Calculated properties

| compound | space group | system | theory | remark | calculated Eg [eV] | measured |
|---|---|---|---|---|---|---|
| ruthenium monosilicide | P2_13, #198 | with the lattice vectors of CoSi | DFT (PBEsol) | - | 0.20 | - |
| CuAu-ordered Ga2SbAs | P-4m2, #115 | +1.12% shear deformation between [110] and [001] | rSCAN | doubtful: so small a gap may close between the k-points | 0.03 | unstrained GaAs0.5Sb0.5 (alloy, F-43m): band gap = 0.81 eV |
| Pt4S4Se3Te | P3m1 | - | SCAN | - | 0.00 | - |
| calcium stannate | R3m, #160 | - | GW (G₀W₀@PBE) | - | 3.57 | CaSnO3 (Pnma): band gap = 4.6 eV (powder, diffuse reflectance) |